Simulation summary

When AuLuO2 [P63/mmc] is calculated with mBEEF, the calculated band gap Eg is 2.79 eV.

As measured, PdBi2 (C2/m) has a band gap of 0 eV (a metal, no gap). We ran DFT-HSE06 on PdBi2 [Fm-3m] and found that its calculated band gap Eg is 0.00 eV.

When CaAl2O4 [P21/m] (+2.4% uniaxial strain along [100], other dimensions held) is calculated with optB86b-vdW, the calculated band gap Eg is 5.16 eV.

We ran DFT-HSE06 on ordered Sc0.5Ga0.5N [R3m] and found that its calculated band gap Eg is 3.30 eV.